{"compound": "InGa₂AlP₄", "space_group": "P4̄m2", "system": "ε = +4.5% along [001], all other strain components zero", "method": "HSE06@PBE", "calculated band gap [eV]": 1.94}
{"compound": "CoCuAl2", "space_group": "P4/mmm", "method": "GGA-PBE", "volume [Å³/atom]": 12.5}
{"compound": "In₃Ga₃Al₂As₈", "space_group": "P3m1", "system": "+2.4% (0001) biaxial strain", "method": "r²SCAN", "remark": "doubtful: so small a gap may close between the k-points", "calculated band gap [eV]": 0.09}
{"compound": "Pb₂Ge₂Se₃Te₃", "space_group": "Cm", "method": "GGA-PBE", "density of states within about 0.2 eV of the Fermi level [states/eV per atom]": 0.523}
{"compound": "KCdSb", "space_group": "P4/nmm", "system": "-1.5% strain applied along the [110] axis", "method": "r²SCAN", "remark": "without LO-TO splitting", "highest zone-center phonon [cm-1]": 146}
{"compound": "SrAg₄PbO₄", "space_group": "C2", "system": "-1.5% (010) biaxial strain", "method": "r²SCAN", "calculated band gap [eV]": 2.06}
{"compound": "Ru₂NiSi₆", "space_group": "Immm", "method": "optB88-vdW", "density of states within about 0.2 eV of the Fermi level [states/eV per atom]": 0.356}
{"compound": "Ba₂MnSnO₆", "space_group": "P3̄m1", "method": "MACE-MPA-0 (machine-learned potential)", "lowest optical phonon at the zone centre (negative if imaginary) [cm⁻¹]": 39.53}
{"compound": "Cu₂InGaO₄", "space_group": "P2/m", "method": "HSE06", "calculated band gap [eV]": 2.00}
{"compound": "rock-salt lead selenide", "space_group": "Fm3̄m", "method": "LDA", "volume [Å³/atom]": 27.4, "observed": "volume = 28.71 Å³/atom (diffraction)"}
{"compound": "manganese sulfide", "space_group": "P6₃/mmc", "method": "GGA-PBE", "lattice constant a [Å]": 3.545, "lattice constant c [Å]": 5.932, "density [g/cm³]": 4.476, "mean distance to the nearest neighbour [Å]": 2.527, "shortest distance from Mn to its first shell of neighbours [Å]": 2.527, "longest distance from Mn to its first shell of neighbours [Å]": 2.527, "observed": "MnS (cubic, Fm-3m): density = 3.99 g/cm³ (theoretical density)"}
{"compound": "GaBP2", "space_group": "R3m", "method": "PW91", "volume [Å³/atom]": 16.4}